DFT-r2SCAN gives cubic CeO₂ (+0.5% (111) biaxial strain) (remark: without LO-TO splitting) a highest-frequency Γ mode without LO–TO splitting of 432 cm-1. In the lab, unstrained CeO2 (cubic fluorite, Fm-3m) shows a highest zone-centre phonon of 464 cm⁻¹ (ceramic, 300 K, Raman scattering).

DFT-PBEsol predicts that SnLi₂RbCsSe₄ in P2 has a lowest zone-center optical phonon frequency (negative if imaginary) of 28.44 cm-1, an average ε_∞ of 4.529 and a n_avg (long-wavelength limit, mean over directions) of 2.128.

DFT-PBEsol gives CsIF₆ in R3̄ (-2% (101̄0) biaxial strain) a lowest zone-center optical phonon frequency (negative if imaginary) of 16.42 cm-1, an average ε_∞ of 2.399 and a n_avg (long-wavelength limit, mean over directions) of 1.549.

DFT-HSE06 predicts that HgCd₃Se₄ in I4̄2m has an atomic volume of 29.1 Å³ per atom.

DFT (LDA) gives AlBiSe in P21/m (-2.4% uniaxial strain along [010]) an atomic volume of 28.1 Å³ per atom.

DFT-r2SCAN predicts that Ta6CN5 in R32 has a theoretical density of 14.86 g cm⁻³, an average nearest-neighbor distance ⟨d_NN⟩ of 2.228 Å, an a of 5.115 Å, a lattice parameter c of 17.27 Å and a mean Ta-site bond distance (CN = 6) of 2.231 Å.

rVV10 predicts that Ti₂Hf₃SSe₉ in P3m1 has an atomic volume of 24.2 Å³ per atom.

rev-vdW-DF2 predicts that Ag₃Pt in Pm3̄m has a heat of formation of 0.02 eV atom⁻¹.

PET-OMAD-S (machine-learned potential) predicts that ZnScPO in P4/nmm has a lowest zone-center optical phonon frequency (negative if imaginary) of 35.55 cm-1.

PET-OMat-S (machine-learned potential) gives RuMoSi in I4mm a Voigt–Reuss–Hill shear modulus of 108.5 GPa, a Young's modulus (Voigt–Reuss–Hill average) of 283.2 GPa, a C11 of 395.7 GPa, a C12 of 172.7 GPa, a C13 of 170.6 GPa and a C33 of 362.8 GPa.

DFT-HSE06 predicts that Hf2Ta3VC6 in P3m1 has a heat of formation of -0.81 eV atom⁻¹.

LAK gives tetragonal LaVO4 in I41/amd (remark: doubtful: it includes the strain energy of another functional's geometry) a heat of formation of -3.39 eV atom⁻¹.

HSE06+BSE predicts that BaSiP₂O₈ in C2/m has a binding energy of the first direct exciton of 0.794 eV and an index of refraction n at a wavelength of 589 nm accounting for electron-hole attraction of 1.730.

evGW0@r²SCAN predicts that CdSr₂O₃ in Immm has a calculated E_g^dir of 3.698 eV.

AM05 gives Na₂BrCl in P4/nmm ((4+4) SL) a calculated energy band gap of 4.39 eV.

rigid-ion Morse (force field) predicts that BaSr2ZrSn2O9 in P3m1 has an incompressibility of 162 GPa.

DFT-HSE06 gives Ga₃Y₆In₂Si in I4mm a calculated energy band gap of 0.00 eV.

DFT-r2SCAN predicts that InAg₂ in C2/c has an atomic volume of 18.9 Å³ per atom.

DFT-HSE06 gives Zn₃HfAg₂ in P4/mmm a calculated energy band gap of 0.00 eV.

PET-OMat-S (machine-learned potential) gives Ga₂AsSb in Cm (-3% [100] uniaxial strain) (remark: without LO-TO splitting) a highest-frequency Γ mode without LO–TO splitting of 253 cm-1.

PET-OMat-S (machine-learned potential) gives Ag4Br3I in I-42m a Voigt–Reuss–Hill shear modulus of 5.11 GPa, a Young's modulus (Voigt–Reuss–Hill average) of 14.43 GPa, a C11 of 30.88 GPa, a C12 of 25.64 GPa, a C13 of 25.86 GPa and a C33 of 30.86 GPa.

rev-vdW-DF2 gives BiTeBr in P6₃mc a lowest zone-center optical phonon frequency (negative if imaginary) of 18.08 cm-1, a directionally averaged lattice thermal conductivity κ_L at 300 K of 2.140 W/(m K), a κ_L (⊥ c, 300 K) of 2.871 W/(m K) and a κ_l,avg (300 K, no isotope scattering) of 2.153 W/(m K). In experiments on BiTeBr (P3m1), the thermal conductivity is 1.3 W/(m K) (295 K, less the electrons' part, experimental lattice part).

DFT-r2SCAN predicts that MoWHfTa in P4mm has a density of states within about 0.2 eV of the Fermi energy of 1.169 states/eV per atom, an average electron speed at the Fermi level of 4.854 10⁵ m/s, a Drude plasma energy ħω_p averaged over directions of 7.311 eV, a free-carrier plasma energy in the ab plane of 7.450 eV, a Drude plasma frequency for light polarized along c of 7.025 eV and a direction-averaged ρλ of 5.522 10⁻¹⁶ Ω m².

r²SCAN+rVV10 gives SrSiO3 in Pm-3m (+1.5% uniaxial strain along [110]) a calculated E_g^dir of 4.283 eV.

LAK predicts that BeMgGe₂P₄ in I4̄ has a calculated E_g^dir of 2.006 eV.

PET-OMat-S (machine-learned potential) gives Au₂ZrSr in P4/mmm a lowest zone-center optical phonon frequency (negative if imaginary) of 56.11 cm-1.

DFT-r2SCAN gives Ti₄BN₃ in Pm3̄m (remark: without LO-TO splitting) a highest-frequency Γ mode without LO–TO splitting of 659 cm-1.

r²SCAN+SOC gives La2YCd in P4/mmm an atomic volume of 31.4 Å³ per atom.

DFT-PBEsol gives ZnHf₄GeC₂ in P6̄m2 a heat of formation of -0.74 eV atom⁻¹.

DFT-r2SCAN predicts that MgCN₂ in R3̄m has an atomic volume of 10.8 Å³ per atom.

SG4 predicts that CaYCu2Ge2 in P-3m1 (remark: without LO-TO splitting) has a highest-frequency Γ mode without LO–TO splitting of 231 cm-1.

r²SCAN+rVV10 predicts that ilmenite-type SnCdO₃ has a calculated energy band gap of 1.80 eV. In the lab, it shows a band gap of 3.07 eV (ilmenite).